Au2CaSrAs2 (space group Pmma) by r2SCAN meta-GGA → net magnetic moment 0.00 μB per atom
Sr2B (space group I4/mmm) by r2SCAN meta-GGA (remark: the magnetic order is undecided) → net magnetic moment 0.02 μB per atom
Ni2ZnGeO5 (space group Imma) by r2SCAN+U → net magnetic moment 0.00 μB per atom
Nb2Zr3Ge3 (space group P4bm) by r2SCAN meta-GGA → net magnetic moment 0.00 μB per atom
ScOBr (space group R-3m) by r2SCAN+D4 → net magnetic moment 0.00 μB per atom
Co3SnSi (space group P4/nmm) by r2SCAN meta-GGA (remark: the magnetic order is undecided) → net magnetic moment 0.84 μB per atom
FeCuO2 (space group I2_13) by HSE06 hybrid DFT → net magnetic moment 0.00 μB per atom [observed: FeCuO2 (delafossite, rhombohedral, R-3m): saturation moment per atom = 1.25 μB (powder, in a saturating field, 8 K, pulsed-field magnetization)]
CuGaGeP3 (space group Pmna) by r2SCAN+rVV10 → net magnetic moment 0.00 μB per atom
InCoBaO4 (space group Pna2_1) by r2SCAN+U → net magnetic moment 0.57 μB per atom
AlFeCu2O5 (space group P2/c) by r2SCAN+U → net magnetic moment 0.00 μB per atom
MnTe2 (space group P-3m1) by r2SCAN+rVV10 → net magnetic moment 1.05 μB per atom
Fe8C (space group I4/mmm) by r2SCAN meta-GGA → net magnetic moment 2.24 μB per atom
VGd2O5 (space group Pnma) by r2SCAN+U → net magnetic moment 0.00 μB per atom
Ga2RhV (space group Imma) by r2SCAN meta-GGA → net magnetic moment 0.00 μB per atom
Cr3La (space group I4/mmm) by r2SCAN meta-GGA → net magnetic moment 0.00 μB per atom
WSnSe5 (space group P3) by r2SCAN+rVV10 → net magnetic moment 0.00 μB per atom